DFT results

formula & symmetry & case & expt. & theory & mean atomic volume [Å^3/atom] \\
\hline
tetragonal GeSe2 & No. 122 & - & - & DFT (PBEsol) & 26.8 \\
rhombohedral Au2SnSb & No. 166 & - & - & BEEF-vdW & 24.8 \\
B19 AuCd & - & - & volume 18.27 Å³/atom (diffraction) & r2SCAN meta-GGA & 18.8 \\
monoclinic Sr2TiPbO6 & No. 12 & - & - & DFT (PBEsol) & 13.2 \\
orthorhombic TiRuGa & No. 74 & - & - & r2SCAN+SOC & 15.1 \\
tetragonal Nb2Si & No. 140 & - & - & DFT-LDA & 15.6 \\
monoclinic CdAlSiN3 & No. 4 & - & - & SevenNet-0 (machine-learned potential) & 11.6 \\
tetragonal YPd2Ge2 & No. 139 & uniaxial strain ∥ [100]: +1% & - & DFT (PBEsol) & 17.9 \\